First-principles data

## Bi4OSe5, sheet
PBE0@PBE results
remark: doubtful
valence band maximum below the vacuum level: 6.42 eV

## orthorhombic Mg3SeTe2 in #44, (010) in-plane biaxial strain of +1.5%
HSE06@PBE results
calculated direct band gap: 2.966 eV

## rhombohedral gallium(III) fluoride
GW (G₀W₀@PBE) results
calculated E_g: 8.47 eV
experimental value: band gap = 9.6 eV (rhombohedral)

## orthorhombic HfVO4 in #65, (001) in-plane biaxial strain of -3%
PBEsol results
magnetic moment per atom: 0.17 Bohr magnetons per atom

## tetragonal Ba4HfZrTi2O12 in #139, (001) in-plane biaxial strain of +0.5%
PBEsol results
mean atomic volume: 13.7 Å³ per atom

## monoclinic ZrSi5Ge5C in #8
revPBE results
remark: doubtful: so small a gap may close between the k-points
calculated E_g: 0.06 eV

## 3C-carborundum in #216
HSE06@PBE results
calculated E_g: 2.30 eV
experimental value: band gap = 2.39 eV (3C, 298 K)

## orthorhombic CdCaF4 in #65
PBEsol results
m_e*: 0.56 m_e

## NbWIr6 in P-6m2, +2% uniaxial strain along [0001], other dimensions held
WC results
electronic density of states near the Fermi level (within about 0.2 eV): 0.474 states/eV per atom

## trigonal La3YO6 in #156, [1-100] axis strained uniaxially by -1%
PBE results
average lateral strain: 0.487 %

## GeBi2Te4, sheet, uniaxially strained by -1% along a shortest lattice vector
PW91 results
m_e*: 0.13 m_e

## cubic InAuPdSb in #216
RPBE results
remark: doubtful: it includes the strain energy of another functional's geometry
E_form: 0.08 eV atom⁻¹

## cubic Fe3AlC in #221, in the Ti3AlC lattice
PBE results
average nearest-neighbor distance: 2.263 Å
average Fe-site bond length (2 nearest neighbors): 2.090 Å

## orthorhombic WMoO6 in #74
LDA results
mean atomic volume: 13.6 Å³ per atom

## orthorhombic Ti2N2O in #36
LDA results
remark: doubtful: it includes the strain energy of another functional's geometry
E_form: -2.04 eV atom⁻¹

## orthorhombic WMo in #65, (010) in-plane biaxial strain of +1.5%
LDA results
electronic density of states near the Fermi level (within about 0.2 eV): 0.547 states/eV per atom
average Fermi velocity: 8.080 10⁵ m/s
mean in-plane stress (negative in compression): 7.466 GPa

## monoclinic BiSbSeTe2 in #8
r2SCAN results
remark: doubtful: it includes the strain energy of another functional's geometry
E_form: -0.22 eV atom⁻¹

## monoclinic InGa3O6 in #7
PBEsol results
E_form: -1.83 eV atom⁻¹

## rhombohedral SiGe in #166, (0001) in-plane biaxial strain of +2%
GFN1-xTB (tight binding) results
remark: without LO-TO splitting
top zone-centre optical mode: 399 cm-1
experimental value: Si0.5Ge0.5 (diamond-type random alloy, Fd-3m): highest zone-centre phonon = 490 cm⁻¹ (film, 300 K, Raman scattering)

## Na2O in Pn-3m
r2SCAN results
m_e*: 0.31 m_e

## zinc-blende InP in F-43m
PBE results
m_e*: 0.03 m_e
experimental value: electron mass = 0.078 m_e (Γ valley)

## wurtzite ZnS in P63mc, -3% uniaxial strain along [1-100]
GLLB-SC results
direction-averaged hole mass m_h (harmonic mean): 0.530 m_e
experimental value: unstrained ZnS (P63mc): hole mass = 0.49 m_e (in the basal plane, top)

## trigonal MgHgZnTe3 in #156, (0001) in-plane biaxial strain of -3%
PBE0@PBE results
calculated E_g: 1.74 eV

## TiO2 in P3221
PBEsol0 results
calculated E_g: 5.69 eV
experimental value: TiO2 (anatase, I41/amd): band gap = 3.2 eV (bulk value)